{"compound": "InGaSe2", "space_group": "R3m", "system": "sheet, 1 layer", "method": "PBE+D3(BJ)", "computed bandgap energy [eV]": 1.60}
{"compound": "B3AlP2As2", "space_group": "Cm", "system": "(010) surface, 6.8 Å film", "method": "HSE06+D3(BJ)", "E_vac − E_CBM [eV]": 4.56}
{"compound": "(11-20)-oriented Co1 Cu1 surface", "space_group": "#187", "system": "8.6 Å thick film", "method": "DFT-PBEsol", "mean nearest-neighbor separation [angstrom]": 2.367, "film thickness (nucleus to nucleus) [angstrom]": 7.375, "minimum interatomic distance [angstrom]": 2.276}
{"compound": "Ge7 Si4 Sn3", "space_group": "#160", "method": "PET-OMat-S (machine-learned potential)", "heat of formation [eV atom⁻¹]": 0.09}
{"compound": "(10-10)-oriented Mo2 W1 surface", "space_group": "#164", "system": "7.6 Å thick film", "method": "DFT-PBE", "average DOS within approximately ±0.2 eV of the Fermi level [states/eV per atom]": 0.855}
{"compound": "PdNiGe2", "space_group": "Pmn21", "method": "PET-OMat-S (machine-learned potential)", "modulus of rigidity (Hill average) [GPa]": 43.23, "VRH Young's modulus [GPa]": 116.0, "Poisson's ratio (Hill)": 0.341, "speed of sound (longitudinal, polycrystalline) [km/s]": 4.605, "aggregate shear-wave velocity V_S [km/s]": 2.260, "θ_D from elastic constants [K]": 304.9}
{"compound": "(100)-oriented orthorhombic calcium manganite surface", "system": "5.4 Å thick film", "method": "DFT-PBE", "remark": "not the ground state", "magnetic moment per atom [μB per atom]": 0.60}
{"compound": "ordered Si0.5Sn0.5", "space_group": "#51", "method": "DFT-PBEsol", "volume [Å³ per atom]": 26.7}
{"compound": "Sn2GeCSi4O16", "space_group": "C2", "method": "DFT (LDA)", "computed bandgap energy [eV]": 3.00}
{"compound": "ordered Hf0.5Ti0.5Si", "system": "(100)-oriented film, approximately 7 Å thick, indexed in the ordered unit cell, with Nb on the outermost Ti sites", "method": "HSE03", "remark": "doubtful: this k-mesh is coarse for a metal", "electron work function [eV]": 3.86}
{"compound": "ordered Ga0.8Al0.2As", "space_group": "#44", "system": "neutral v_{As} center (next to 1 Al and 3 Ga), 30-atom supercell", "method": "DFT-PBEsol", "mean radial displacement of the defect's first coordination shell (positive outward) [angstrom]": -0.259, "maximum change in position of a host atom [angstrom]": 0.577}
{"compound": "β-magnesium chloride", "system": "2D sheet, 3-layer", "method": "DFT (LDA)", "cleavage energy E_cl [J m-2]": 0.17}
{"compound": "InGa3Sb4", "space_group": "R3m", "system": "Hg substituting for Ga (site 2 of 3), 1 in 12", "method": "DFT (LDA)", "unit-cell edge length a [angstrom]": 4.351, "c [angstrom]": 42.96, "⟨d_NN⟩ (dopant site, 4-fold coordination) [angstrom]": 2.713, "lattice volume change on a per-atom basis [%]": 0.750}
{"compound": "CdO", "space_group": "Fm-3m", "system": "(001) surface, 14.1 Å film", "method": "r²SCAN+rVV10", "IP [eV]": 5.00}
{"compound": "ordered Ge0.8Si0.2", "space_group": "#12", "method": "DFT-PBEsol", "heat of formation [eV atom⁻¹]": 0.01}
{"compound": "Zr2VN3", "space_group": "P-3m1", "system": "C substituting for N (next to 3 V and 3 Zr), 1 in 12", "method": "DFT-PBEsol", "remark": "doubtful", "energy of substitution [eV]": 1.38}
{"compound": "In3Al2As2Sb3", "space_group": "Imm2", "system": "(100) surface, 4.4 Å film", "method": "DFT-PBE", "E_vac − E_CBM [eV]": 3.87}
{"compound": "LaYP2O8", "space_group": "I-4m2", "system": "Ge substituting for P (site 1 of 2), 25% Ge", "method": "DFT (LDA)", "M_tot per cell [Bohr magnetons]": 0.992, "highest spin magnetic moment among all atomic sites [Bohr magnetons]": 0.138}
{"compound": "Lu3 O6 Y1", "space_group": "#146", "method": "DFT-PBEsol", "θ_D from elastic constants [K]": 397.8}
{"compound": "C6 Hf1 Si3 Ti2", "space_group": "#8", "method": "PET-MAD-S 1.6+D3(BJ) (machine-learned potential)", "modulus of rigidity (Hill average) [GPa]": 85.53, "VRH Young's modulus [GPa]": 222.8, "ω_max(Γ) of the simulation cell [cm⁻¹]": 802.6, "mixing energy relative to HfSiC2 and TiSiC2 in the R3m structure [meV/atom]": -7.701, "Poisson's ratio (Hill)": 0.302, "speed of sound (longitudinal, polycrystalline) [km/s]": 7.799}
{"compound": "(100)-oriented ordered CeSi0.5Ge0.5 surface", "space_group": "#31", "system": "3.9 Å thick film", "method": "MACE-MPA-0 (machine-learned potential)", "surface energy γ [J m-2]": 0.97}
{"compound": "In3GaAs4", "space_group": "P3m1", "method": "DFT-PBE", "remark": "doubtful: the cell and its end members may not have kept one structure", "mixing energy relative to InAs and GaAs in the P63mc structure [meV/atom]": 20.98}
{"compound": "indium(I) bromide (InBr)", "space_group": "#63", "method": "DFT (r2SCAN)", "computed width of the largest electronic gap close to E_F [eV]": 1.611, "computed energy gap between occupied and unoccupied states [eV]": 1.611, "experimental value": "band gap = 2.13 eV (an indirect exciton gap, at 2 K, by wavelength-modulated absorption, on a single crystal)"}
{"compound": "(10-10)-oriented WZ indium phosphide surface", "system": "7.1 Å thick film", "method": "DFT-PBE", "IP [eV]": 5.09, "experimental value": "InP (F-43m): ionisation energy = 5.7 eV (photoemission threshold)"}